| Crystal | Space group | Theory | Volume [Å³/atom] | experiment |
|---|---|---|---|---|
| Mg6B14O26(SO4) | R3 | r2SCAN | 9.0 | - |
| Li3Cu3Zn2Al6SeS13 | P2 | HSE06 | 19.4 | - |
| Zn2Te3O8 | C2/c | HSEsol | 14.4 | volume = 14.82 Å³/atom (diffraction) |
| Sr$_{39}$LaCu$_{15}$HgO$_{64}$ | P1, triclinic | r2SCAN+U | 14.3 | - |
| Cu$_{2}$Be$_{3}$B | R$\bar{3}$m, rhombohedral | PBEsol | 8.2 | - |
| kappa-Co3AlC | Pm-3m | r2SCAN | 10.3 | - |
| Na$_{4}$Li$_{3}$Ag$_{2}$Mg$_{3}$Te$_{8}$ | P1, triclinic | r2SCAN | 27.9 | - |
| Ca$_{3}$GeSe$_{3}$S | Pmn2$_{1}$, orthorhombic | r2SCAN+rVV10 | 24.4 | - |
| LiLaCo$_{26}$Ni$_{14}$Al$_{4}$B$_{12}$ | R3m, rhombohedral | r2SCAN | 9.9 | - |
| Bi2Ti4O11 | C2/c | r2SCAN | 12.3 | volume = 12.20 Å³/atom (diffraction) |
| Hf$_{5}$Pt$_{2}$Cu$_{3}$In$_{3}$Pb$_{2}$ | Cm, monoclinic | r2SCAN+rVV10 | 20.4 | - |
| MgZr7Al6 | P-6m2 | r2SCAN | 19.6 | - |